DFT results

Task: estimate the HSE06 hybrid DFT result for RbBi2IF6 (Imm2).
Answer: calculated least direct gap 4.52 eV

Q: What does r2SCAN meta-GGA give for LaCuZn (P6_3/mmc) (no spin)?
A: The density is 6.89 g/cm³, the cohesive energy is 3.38 eV/atom and the states at Fermi level is 0.766 per eV per atom.

Task: estimate the r2SCAN meta-GGA result for CaLu4ON4 (I4/mmm).
Answer: density 10.08 g/cm³, energy above competing phases 9 meV/atom and cohesive energy 6.43 eV/atom

Task: estimate the r2SCAN+rVV10 result for Mn5FeGe2 (P-4m2).
Answer: density 7.69 g/cm³, energy above competing phases 13 meV/atom, cohesive energy 3.95 eV/atom and states at Fermi level 0.60 per eV per atom

Task: estimate the r2SCAN+U (U by linear response) result for Cs2MnF5 (P4/mmm) (element: Mn).
Answer: band gap by r2SCAN with its own U alone 3.27 eV

Q: What does r2SCAN+rVV10 give for Ba2InTaO6 (P4/mmm)?
A: The calculated least direct gap is 2.38 eV.

Q: What does r2SCAN meta-GGA give for KLiOs2O6 (C2/m)?
A: The largest atomic moment is 0.80 μB, the magnetisation is 0.00 T and the lead of parallel spins over the best other order is -128 meV per magnetic atom.

Task: estimate the HSE06 hybrid DFT result for cesium strontium bromide (Pnma).
Answer: calculated least direct gap 5.88 eV

In experiments on Y2C (R-3m), the volume is 22.71 Å³/atom (diffraction).
Task: estimate the GGA-PBE result for anti-CdCl2-type yttrium hypocarbide.
Answer: volume 23.1 Å³/atom

Task: estimate the r2SCAN+rVV10 result for TaNbO3F4 (P2_1).
Answer: energy of formation -3.20 eV/atom

Q: What does r2SCAN+U give for MgMn2ReO6 (R3) (remark: the magnetic order is undecided)?
A: The net moment is 0.00 μB/atom.

Task: estimate the HSE06 hybrid DFT result for Y(CO3)(OH)·H2O (Cc).
Answer: calculated band gap 7.14 eV

Task: estimate the HSEsol result for TlCaI3 (R3c).
Answer: calculated band gap 4.37 eV

Task: estimate the r2SCAN meta-GGA result for K2GeH6 (Fm-3m).
Answer: energy of formation -0.08 eV/atom

Task: estimate the r2SCAN+rVV10 result for Li2V5F12 (C2/m).
Answer: largest atomic moment 2.27 μB

Q: What does r2SCAN meta-GGA give for lutetium dodecaboride (Fm-3m)?
A: The net moment is 0.00 μB/atom.

Q: What does r2SCAN+rVV10 give for LiCu3O4 (C2/m)?
A: The largest atomic moment is 0.55 μB, the magnetisation is 0.00 T and the lead of parallel spins over the best other order is -116 meV per magnetic atom.

Task: estimate the r2SCAN+rVV10 result for Ag2TeS3 (P63cm).
Answer: density 5.70 g/cm³, energy above competing phases 60 meV/atom and cohesive energy 3.04 eV/atom

Q: What does the RPA on formation and cohesion (on PBEsol's orbitals) give for Ti2SnB (R-3m)?
A: The cohesive energy by the RPA is 4.92 eV per atom.

Measurements on CsSnCl3 (Pm-3m) find an optical gap of 2.83 eV (at room temperature, by diffuse reflectance, on a powder).
Task: estimate the GGA-PBE result for cubic perovskite cesium trichlorostannate.
Answer: calculated least direct gap 1.01 eV

Q: What does r2SCAN meta-GGA give for SrTiF6 (R-3)?
A: The net moment is 0.00 μB/atom.

Q: What does r2SCAN meta-GGA give for RbAcCdTe3 (Cmcm)?
A: The density is 5.48 g/cm³, the energy above competing phases is 8 meV/atom and the cohesive energy is 3.40 eV/atom.

Task: estimate the GGA-PBE result for BaLa2MnTe5 (I4/mcm).
Answer: energy of formation -1.30 eV/atom

Task: estimate the GGA-PBE result for hexagonal CoNiP (P-62m).
Answer: volume 10.8 Å³/atom